## rutile titanium(IV) oxide (100), film 7.0 angstroms in thickness
DFT (PBE) results
surface energy σ: 0.72 J m⁻²
observed: TiO2 (rutile, P42/mnm): mean surface energy = 2.2 J/m² (calorimetry)

## 4H-ZnS (P63mc)
HSE06 hybrid DFT results
computed max. energy gap near EF: 3.519 eV
computed electronic gap between occupied and empty levels: 3.519 eV
observed: band gap = 3.85 eV (4H)

## orthorhombic Na₂ZnSe₂ (Ibam, No. 72), N replacing Se, 25% N-doped
r2SCAN meta-GGA results
cell spin magnetic moment: 1 Bohr magnetons
highest spin magnetic moment among all atomic sites: 0.570 Bohr magnetons

## SnGeO4 (Cmmm), (100) surface, 6.5 Å film
DFT (PBE) results
E_vac − E_CBM: 7.06 eV

## GaSe (P-6m2), sheet, 3 layers
MS2 results
E_vac − E_CBM: 3.83 eV
observed: GaSe (phase not stated): electron affinity = 3.35 eV

## rhombohedral TiSi₃C₄ (R3m, No. 160), neutral interstitial Cu atom, supercell size: 32 atoms, reference: pure elements
DFT (PBEsol) results
defect formation enthalpy ΔHf: 2.73 eV

## low-cristobalite gallium(III) phosphate
MACE-MPA-0 (machine-learned potential) results
V/N: 15.5 A^3/atom
observed: volume = 13.89 Å³/atom (diffraction)

## orthorhombic ordered Ta₀.₅Nb₀.₅As₀.₅P₀.₅ (Imm2, No. 44), Si replacing As, 1 of 9 replaced
DFT (PBEsol) results
N(E) within ~0.4 eV of EF: 0.247 states/eV per atom

## TlInS2-II (R-3m), (11-20) surface, 7.7 Å film
DFT (PBE) results
computed Eg^dir: 1.052 eV
observed: bulk TlInS2 (monoclinic layered, C2/c): smallest direct gap = 2.28 eV (300 K, optical measurements)

## thortveitite-type indium pyrosilicate, neutral O-site vacancy (site 2 of 3), supercell size: 33 atoms, reference: pure elements
DFT (PBEsol) results
remark: doubtful: it includes the strain energy of another functional's geometry
defect formation enthalpy ΔHf: 5.46 eV

## trigonal ordered Si₀.₅Ge₀.₅ (11-20) (P3m1, No. 156), 3.9 Å thick hydrogen-passivated film
HSE06 hybrid DFT results
computed Eg^dir: 2.883 eV

## Rb2KCrF6 (Fm-3m)
DFT (PBE) results
computed max. energy gap near EF: 2.447 eV
computed electronic gap between occupied and empty levels: 2.447 eV

## gallium monotelluride, neutral Ga-site vacancy in a sheet, Te-rich limit, 36-atom supercell
PBE+D4 results
remark: doubtful: it includes the strain energy of another functional's geometry
defect formation enthalpy ΔHf: 1.61 eV

## Ti3HfCN3 (R3m), Mo substituting for Ti (site 1 of 3), under +4.5% of biaxial strain in the (0001) plane, 1 in 12
DFT (PBEsol) results
substitution energy E_sub: 2.70 eV

## hexagonal TaAsCl (P-6m2, No. 187), Te replacing Cl, 1 of 8 replaced
PET-OMat-S (machine-learned potential) results
remark: doubtful: it includes the strain energy of another functional's geometry
substitution energy E_sub: 1.08 eV

## monoclinic ordered InAs₀.₈Sb₀.₂ (Cm, No. 8), neutral Sb self-interstitial, 30-atom supercell
DFT (PBEsol) results
maximum atomic displacement in the host lattice: 2.317 Å

## tetragonal ordered SrTe₀.₅Se₀.₅ (P4/mmm, No. 123)
DFT (PBEsol) results
shear sound speed (polycrystalline): 2.278 km/s
ΘD (elastic): 234.1 K

## orthorhombic ordered In₀.₆Al₀.₄As₀.₂Sb₀.₈ (Imm2, No. 44)
PET-OMAD-S (machine-learned potential) results
V/N: 30.9 A^3/atom

## HfTiO4 (C2/m)
DFT (PBE) results
closest atom–atom distance: 1.817 Å

## monoclinic ordered W₀.₅Mo₀.₅SSe (Pm, No. 6), neutral Mo-site vacancy (next to 2 S and 4 Se), supercell size: 24 atoms, reference: pure elements
DFT (PBE) results
remark: doubtful: it includes the strain energy of another functional's geometry
defect formation enthalpy ΔHf: 5.18 eV

## CuO, (101) film, about 8 Å thick, with S for the outermost O
DFT (PBEsol) results
average distance from each atom to its closest neighbor: 1.941 Å
vertical distance between the top and bottom atoms: 7.489 Å
distance from a substituent to the closest unsubstituted atom of the slab: 2.114 Å

## monoclinic SnPtS₄ (P2/m, No. 10)
PBE+D3(BJ) results
bulk elastic modulus: 45 GPa

## Nb2CO2Se (P21), (100) surface, 5.4 Å film
HSE06@PBE results
computed band-gap energy: 1.93 eV

## 2H-moly disulfide (P6₃/mmc, No. 194), with +0.75% equibiaxial strain applied parallel to (0001)
PBE+D3(BJ) results
computed max. energy gap near EF: 0.757 eV
computed electronic gap between occupied and empty levels: 0.757 eV